First-principles data

BiBr8Nb [C2/m] (biaxial ε∥ = -1.5%, (001) plane) was studied in PET-OMat-S+D3(BJ) (machine-learned potential), where its cell volume per atom equals 31.9 Å³ per atom.
ordered Sn0.5Ge0.5HfO4 [Cmm2] (under 6 GPa) was studied in PET-OMat-S (machine-learned potential), where its cell volume per atom equals 11.6 Å³ per atom.
Ba3Si6N2O12 [P-3] (+1% uniaxial strain along [1-100]) was studied in PET-MAD-S 1.6 (machine-learned potential), where its cell volume per atom equals 13.8 Å³ per atom.
Within LDA, NbPtSi [F-43m] (under 16 GPa) is found to have a cell volume per atom of 16.3 Å³ per atom. When NbPtSi (Pnma) at ambient pressure is measured, the volume is 15.00 Å³/atom (diffraction).
Al3Ga2N6Sc [P3m1] was studied in GGA-PBEsol, where its cell volume per atom equals 11.4 Å³ per atom.
Within vdW-DF-cx, trigonal selenium [P3221] (biaxial ε∥ = -1%, (0001) plane) is found to have a cell volume per atom of 25.0 Å³ per atom. In experiments on unstrained Se (P3221), the volume is 27.10 Å³/atom (diffraction).
tetragonal strontium zirconate (biaxial ε∥ = +1.2%, (001) plane) was studied in GGA-PBEsol, where its cell volume per atom equals 14.0 Å³ per atom. In experiments on unstrained SrZrO3 (Pnma), the volume is 13.79 Å³/atom (diffraction).
Within MACE-MPA-0 (machine-learned potential), CdCu2O4Sn [P-3m1] (under 10 GPa) is found to have a cell volume per atom of 13.7 Å³ per atom.